DFT-r2SCAN run on tetragonal intermetallic Hf2FeAl (P4/mmm) finished: cell volume per atom = 17.4 A^3/atom
DFT-r2SCAN run on orthorhombic Al3 Cu1 Ge2 Sc2 Y1 (Amm2) finished: cell volume per atom = 18.0 A^3/atom
r2SCAN+U run on monoclinic calcium cobalt rhodium oxide (Ca3CoRhO6) (C2/c) finished: cell volume per atom = 11.9 A^3/atom
DFT-r2SCAN run on monoclinic nickel zinc boride (Ni3ZnB2) (C2/m) finished: cell volume per atom = 9.2 A^3/atom [experiment: volume = 9.49 Å³/atom (293 K, diffraction)]
DFT-r2SCAN run on Fe2Rh9Zn (P4/mmm) finished: cell volume per atom = 13.5 A^3/atom
r2SCAN+rVV10 run on CeEuO2Br2 (P4mm) finished: cell volume per atom = 20.4 A^3/atom
DFT-r2SCAN run on trigonal lithium silver palladium fluoride (LiAgPdF6) (P-31c) finished: cell volume per atom = 13.1 A^3/atom
r2SCAN+rVV10 run on orthorhombic cadmium zinc manganese telluride (CdZnMnTe3) (Imm2) finished: cell volume per atom = 31.1 A^3/atom
DFT-r2SCAN run on orthorhombic magnesium gold germanide (MgAu14Ge) (Amm2) finished: cell volume per atom = 17.5 A^3/atom
r2SCAN+U run on monoclinic copper platinum fluoride (CuPtF6) (Cc) finished: cell volume per atom = 12.0 A^3/atom [experiment: CuPtF6 (P-1): volume = 12.28 Å³/atom (diffraction)]
DFT-r2SCAN run on Sr3CaAu4 (Im-3m) finished: cell volume per atom = 26.6 A^3/atom
DFT-r2SCAN run on Nb3InC (Cmcm) finished: cell volume per atom = 16.4 A^3/atom
r2SCAN+rVV10 run on cubic cesium sodium calcium bromide (Cs4NaCa3Br12) (Im-3m) finished: cell volume per atom = 36.0 A^3/atom
DFT-r2SCAN run on monoclinic cadmium oxide (Cd3O2) (Cc) finished: cell volume per atom = 16.6 A^3/atom
r2SCAN+rVV10 run on monoclinic potassium thallium osmium chloride (KTlOsCl6) (C2) finished: cell volume per atom = 28.7 A^3/atom
DFT-r2SCAN run on orthorhombic Ag2 Be1 O4 Si1 (Pca2_1) finished: cell volume per atom = 11.1 A^3/atom